DFT results

crystal & symmetry & system & functional & cell volume per atom [A^3/atom] & lab value \\
\hline
ordered Pb2CdSe2.5S0.5 & No. 12 & - & r2SCAN & 26.9 & - \\
BaNi3 & No. 166 & uniaxially strained by +1% along [0001] & OFR2 & 18.9 & - \\
VN & P-62m & - & HSE06 & 9.0 & VN (Fm-3m): volume 8.82 Å³/atom (293 K, diffraction) \\
stannite Cu2CdSnTe4 & - & - & LDA & 28.7 & - \\
ordered AlP0.25As0.25Sb0.5 & No. 8 & - & MACE-MPA-0 (machine-learned potential) & 25.5 & - \\
LaCN2Cl & P21/m & - & r2SCAN+rVV10 & 15.8 & volume 15.92 Å³/atom (diffraction) \\
Nb2Fe & No. 164 & external pressure of 2.5 GPa & PBEsol & 14.7 & - \\
BaCuIn3 & No. 119 & - & r2SCAN & 27.1 & - \\
Hf2TiRu3Al6 & No. 44 & - & r2SCAN & 15.2 & - \\
ordered PbS0.8Se0.2 & No. 12 & - & PBEsol & 26.2 & - \\
cadmium telluride & No. 136 & - & r2SCAN & 37.1 & CdTe (F-43m): volume 34.01 Å³/atom (diffraction) \\
HfPtNiCu & No. 47 & - & r2SCAN+SOC & 14.3 & - \\